DFT results

## Mg2Si in Fm-3m, -2.4% uniaxial strain along [111]
HSE03 results
calculated band gap: 0.3 eV
expt.: unstrained Mg2Si (Fm-3m): band gap = 0.77 eV (extrapolated to 0 K)

## RuIrSi2 in P4/mmm, no. 123
GGA-PBEsol results
lowest zone-centre optic mode frequency (negative when imaginary): 100.5 cm^-1

## zinc-blende beryllium selenide, at 4 GPa
PET-OMAD-S (machine-learned potential) results
isotropic aggregate VP: 6.012 km s⁻¹
transverse acoustic velocity vT in polycrystalline form: 3.460 km s⁻¹
θD^el: 453.1 K

## graphite (carbon) in P63/mmc, no. 194
GFN1-xTB (tight binding) results
cell volume per atom: 9 A^3/atom
expt.: volume = 8.82 Å³/atom (diffraction)

## calcium acetylide in I4/mmm, no. 139
optB88-vdW results
calculated min. direct gap: 2.398 eV

## hexagonal zinc telluride in P63mc, no. 186, +2.4% uniaxial strain along [0001]
bond-order (force field) results
strain-induced change in total energy: 3.351 meV/atom
axial stress under uniaxial loading (tensile positive): 1.618 GPa

## rock-salt strontium sulphide in Fm-3m, no. 225, +1% uniaxial strain along [001], other dimensions held
optB86b-vdW results
remark: doubtful
electron effective mass m*: 0.41 m₀

## MgZnO2 in P-6m2, +1% uniaxial strain along [1-100]
PET-OMat-S (machine-learned potential) results
lowest zone-centre optic mode frequency (negative when imaginary): 192.6 cm^-1

## NaAg2 in Fd-3m, no. 227, +0.5% biaxial strain in the (001) plane
GGA-PBEsol results
density of states within about 0.2 eV of the Fermi energy: 0.272 states/eV per atom
isotropically averaged Drude plasma energy: 6.071 eV
ωp (basal plane): 6.086 eV
c-axis Drude plasma frequency: 6.039 eV
direction-averaged ρλ: 13.56 10⁻¹⁶ Ω m²
product of resistivity and electron mean free path in the ab plane: 13.46 10⁻¹⁶ Ω m²

## AgCuPt in F-43m, no. 216
GGA-PBEsol results
density of states within about 0.2 eV of the Fermi energy: 0.311 states/eV per atom
Voigt–Reuss–Hill shear modulus: 28.49 GPa
E_VRH: 80.28 GPa
C11: 189.2 GPa
C12: 125.3 GPa
C44: 26.38 GPa

## Cu in Fm-3m
LDA (VWN)+SOC results
density of states within about 0.2 eV of the Fermi energy: 0.296 states/eV per atom
average electron speed at the Fermi level: 10.95 10⁵ m/s

## vacancy-ordered double perovskite Cs2SnCl6 in Fm-3m, +1% biaxial strain in the (001) plane
GGA-PBEsol results
calculated min. direct gap: 2.610 eV
expt.: unstrained Cs2SnCl6 (vacancy-ordered double perovskite, Fm-3m): band gap = 3.9 eV